crystal & space group & system & functional & remark & volume [Å³/atom] & lab value \\
\hline
PtZn2 & Fm-3m & - & rSCAN & - & 17.1 & - \\
Ga5AlSb6 & P3m1 & - & MACE-MPA-0 (machine-learned potential) & - & 29.8 & - \\
Ti3C2Ge & P63/mmc & at 1.5 GPa & r2SCAN+D3(BJ) & - & 12.0 & - \\
InGa4PSb4 & R3m & +1% biaxial strain in the (10-10) plane & DFT-PBEsol & - & 28.4 & - \\
Ge8SSe7 & Cm & +0.8% biaxial strain in the (001) plane & rev-vdW-DF2 & - & 23.4 & - \\
InBAl2As4 & Pm & - & DFT (LDA) & - & 21.0 & - \\
GdYGe2 & Amm2 & - & PET-OMat-S (machine-learned potential) & - & 23.5 & - \\
AgGaTe2 & I-42d & - & PET-MAD-S 1.6 (machine-learned potential) & - & 30.8 & volume = 29.51 Å³/atom (diffraction) \\
TaNb2VO10 & Pm & - & PBE+D3(BJ) & - & 12.3 & - \\
ordered PtGe0.5Si0.5 & P21/m & biaxially strained by +0.5% in the (001) plane & CHGNet 0.3.0 (machine-learned potential) & doubtful: it relaxed to a cell whose proportions differ from the given one's by over 8% & 16.7 & - \\
Ga2AlAs3 & P3m1 & - & PW91 & - & 23.8 & - \\
CaGa2 & P63/mmc & - & DFT-PBE & - & 21.6 & - \\